Co$_{4}$FePt$_{3}$ (No. 139), +1% biaxial strain in the (001) plane
functional: PBE
remark: doubtful
spin polarization ratio near the Fermi energy: -72.18 %
strain energy per atom: 2.188 meV/atom

TiHfNb3Ru5 (Pm)
functional: PBE
mean distance between the hafnium site and the 14 closest atoms: 2.948 Å

HfZrN (No. 65), -0.8% biaxial strain in the (100) plane
functional: PBEsol
theoretical band gap E$_{g}$: 0.00 eV

tetradymite-type Sb$_{2}$SeTe$_{2}$ (No. 166), -2% biaxial strain in the (0001) plane
functional: LDA
remark: without LO-TO splitting
highest phonon wavenumber at q = 0 (without LO–TO splitting): 188 1/cm
experiment: unstrained Sb2SeTe2 (rhombohedral tetradymite-type, R-3m): highest zone-centre phonon 168 cm⁻¹ (300 K, polarised micro-Raman)

Na$_{2}$MoO$_{4}$ (No. 227)
functional: PBE
cell length a: 9.217 Å
mass density: 3.494 g/cm3
nearest-neighbor distance averaged over all atoms: 1.971 Å
d$_{min}$(Na–first shell): 2.430 Å
maximum first-shell bond length around sodium: 2.430 Å
experiment: a = 9.108 Å (spinel, 298 K), density 3.5 g/cm³

HfTiO$_{4}$ (No. 7), -2.4% biaxial strain in the (001) plane
functional: PBEsol
remark: without LO-TO splitting
highest phonon wavenumber at q = 0 (without LO–TO splitting): 799 1/cm

CaSrZr2O6 (Cmmm)
functional: MACE-MPA-0+D3(BJ) (machine-learned potential)
G$_{VRH}$: 88.57 GPa
VRH Young's modulus: 223.0 GPa
relative energy vs. the Amm2 polymorph: -47.07 meV/atom

Ta$_{3}$MnRu$_{4}$C$_{2}$ (No. 127)
functional: PBE
maximum local spin moment: 0.000 μ_B

Na3Cl2I (P-3m1), +1.6% biaxial strain in the (0001) plane
functional: PBE
cell length a: 4.294 Å
length of lattice vector c: 10.21 Å
mass density: 2.716 g/cm3
nearest-neighbor distance averaged over all atoms: 2.970 Å
d$_{min}$(Na–first shell): 2.927 Å
maximum first-shell bond length around sodium: 3.179 Å

Sb$_{2}$Se$_{2}$Te, sheet, -1.5% biaxial strain in its plane
functional: HSE06
theoretical band gap E$_{g}$: 1.10 eV

Li$_{8}$TiO$_{6}$ (No. 148)
functional: TASK
hole effective mass (harmonic mean over directions): 1.376 mₑ

MoMn5Ir2 (Amm2), -0.8% biaxial strain in the (010) plane
functional: MACE-MPA-0 (machine-learned potential)
atomic volume: 12.6 A^3/atom

WS$_{3}$ (No. 113), at 1 GPa
functional: MACE-MPA-0+D3(BJ) (machine-learned potential)
atomic volume: 24.7 A^3/atom

In4GaAsSb4 (R-3m), at 2 GPa
functional: r2SCAN
volume change: -3.060 %

Pb$_{3}$MgSnS$_{5}$ (No. 107), +3% biaxial strain in the (100) plane
functional: LDA
atomic volume: 24.1 A^3/atom

Sr$_{4}$Gd$_{2}$Pt$_{6}$O$_{13}$ (No. 69)
functional: PBE+U
formation energy: -1.91 eV/atom